Calculated properties

| Crystal | Symmetry | Case | expt. | Functional | Result |
|---|---|---|---|---|---|
| NiSi₂ (nickel disilicide) | Fm-3m | - | volume = 13.17 Å³/atom (diffraction) | DFT-PBEsol | volume per atom 13.0 Å³/atom |
| CdCo₂SiO₆ | P-3m1 | - | - | DFT-PBEsol | N(E) within ~0.2 eV of EF 0.520 states/eV per atom |
| LaNbO4 | Cmmm | - | LaNbO4 (C2/c): volume = 13.85 Å³/atom (diffraction) | DFT-PBE | volume per atom 15.0 Å³/atom |
| LaAlO3 | R3m | - | LaAlO3 (perovskite): band gap = 5.6 eV (d-state bandgap) | HSE06@PBE | theoretical band-gap energy 4.95 eV |
| ZrGeO₄ (zirconium germanate) | P-4m2 | - | ZrGeO4 (I41/a): volume = 10.41 Å³/atom (diffraction) | DFT-r2SCAN | volume per atom 10.7 Å³/atom |
| In₂SeS | P-6m2 | - | - | DFT-HSE06 | theoretical band-gap energy 1.24 eV |
| YGaAlN3 | P3m1 | - | - | DFT-HSE06 | theoretical band-gap energy 2.87 eV |
| Ga3P2As | Cm | - | - | DFT-r2SCAN | hole effective mass (harmonic mean over directions) 0.238 mₑ |
| B2 MnPd | Pm-3m | +2% [001] uniaxial strain, lateral dimensions fixed | unstrained MnPd (P4/mmm): band gap = 0 eV (metallic, no gap) | DFT-PBEsol | theoretical band-gap energy 0.00 eV |
| CoNi3Ge2Si2 | Pmm2 | - | - | DFT (LDA) | theoretical band-gap energy 0.00 eV |
| CuPt-ordered GaAlAs₂ | - | +3% [1-100] uniaxial strain | - | GFN1-xTB (tight binding) | volume per atom 23.1 Å³/atom |
| Ta₄NbN₅ | Amm2 | - | - | LAK | N(E) within ~0.2 eV of EF 0.027 states/eV per atom |